Computed values

| Compound | Symmetry | Case | lab value | Functional | Remark | Volume [Å³/atom] |
|---|---|---|---|---|---|---|
| rhombohedral Bi1 Sb3 Se2 Te4 | R3m | +2% biaxial strain in the (0001) plane | - | PBE+D3(BJ) | - | 30.6 |
| trigonal H3 I1 Sr2 | P-3m1 | -2% uniaxial strain along [1-100] | - | PET-OMat-S (machine-learned potential) | - | 19.9 |
| rhombohedral Ga1 N5 Sc4 | R-3m | - | - | PET-OMAD-S (machine-learned potential) | - | 10.8 |
| tetragonal Al1 La2 Mn1 O6 | P4/mmm | at 5 GPa | - | SevenNet-0 (machine-learned potential) | - | 11.4 |
| M'-yttrium tantalate | P2/c | -2% uniaxial strain along [001] | unstrained YTaO4 (P2/c): volume 12.21 Å³/atom (diffraction) | PET-OMAD-S (machine-learned potential) | - | 12.0 |
| rhombohedral Al1 N5 Sc2 Y2 | R3m | - | - | SevenNet-l3i5 (machine-learned potential) | - | 12.2 |
| monoclinic Cr1 Mn1 P2 S6 | C2 | +1.5% biaxial strain in the (001) plane | - | vdW-DF | - | 22.0 |
| beta-silicon nitride | - | - | volume 10.39 Å³/atom (200 K, diffraction) | PBE | - | 10.6 |
| TaTe2 | Pa-3 | - | TaTe2 (C2/m): volume 26.32 Å³/atom (diffraction) | r2SCAN | - | 26.9 |
| hexagonal Ba1 Ge3 O9 Sn1 | P-6c2 | +2.4% biaxial strain in the (10-10) plane | unstrained Ba1 Ge3 O9 Sn1 (P-6c2): volume 15.04 Å³/atom (diffraction) | rigid-ion Morse (force field) | - | 16.5 |
| trigonal Hf1 Se1 Te1 | P3m1 | - | - | PBE+D3(BJ) | - | 26.6 |
| monoclinic Ge1 Sb4 Se8 Sn1 | P2/m | - | - | PBE | - | 25.9 |
| cubic perovskite calcium stannate | Pm-3m | - | volume 12.28 Å³/atom (diffraction) | rigid-ion Morse (force field) | - | 12.9 |
| trigonal Br2 K1 Tl1 | P-3m1 | - | - | PBE | - | 38.2 |
| monoclinic Al1 Ga1 Sb2 | Pm | +1.6% uniaxial strain along [010] | - | PBEsol | - | 29.2 |
| MnRu3 | R-3m | - | - | PET-OMat-S (machine-learned potential) | not the ground state | 14.0 |
| wurtzite silver bromide | - | - | AgBr (Fm-3m): volume 24.07 Å³/atom (diffraction) | PET-OMAD-S+D3(BJ) (machine-learned potential) | - | 27.8 |
| anatase TiO2 | I41/amd | -1.2% uniaxial strain along [001] | unstrained TiO2 (I41/amd): volume 11.35 Å³/atom (298 K, diffraction) | PBEsol | - | 11.3 |
| orthorhombic Co3 Ni3 W2 | Pmmm | - | - | PBEsol | - | 11.4 |
| tetragonal Ge4 Si3 Sn1 | P-4m2 | - | - | r2SCAN | - | 23.0 |
| orthorhombic MnFeP | - | - | - | PBE | - | 11.2 |
| orthorhombic C1 N2 Nb2 Ta1 | Imm2 | +3% biaxial strain in the (001) plane | - | MACE-MPA-0 (machine-learned potential) | - | 11.5 |
| tetragonal Ba2 F3 N3 Ti2 | P-4m2 | - | - | PET-MAD-S 1.6+D3(BJ) (machine-learned potential) | - | 13.6 |
| alpha-magnesium chloride | R-3m | +1% biaxial strain in the (0001) plane | unstrained MgCl2 (R-3m): volume 21.88 Å³/atom (diffraction) | PET-OMat-S+D3(BJ) (machine-learned potential) | - | 22.4 |
| SnSi3 | Pmma | - | - | PET-OMAD-S (machine-learned potential) | - | 23.1 |
| monoclinic Al2 As3 Bi1 Ga2 | Pm | -1% uniaxial strain along [100] | - | PET-MAD-S 1.6+D3(BJ) (machine-learned potential) | - | 24.6 |
| hexagonal Co1 Pd3 | P63/mmc | at 4 GPa | - | PBEsol | - | 13.5 |
| PdSn | P63/mmc | - | PdSn (Pnma): volume 18.74 Å³/atom (diffraction) | PBEsol | - | 19.8 |
| LaYTa2O8 | C2 | -2.4% biaxial strain in the (100) plane | - | PBEsol | - | 12.4 |
| TiIrAl | P3m1 | - | - | PBEsol | - | 14.9 |
| RuCoNiSi6 | Imm2 | at 8 GPa | - | PET-OMat-S (machine-learned potential) | - | 13.2 |
| tetragonal Mg2 O5 Zn3 | I-4m2 | - | - | PBE | - | 12.3 |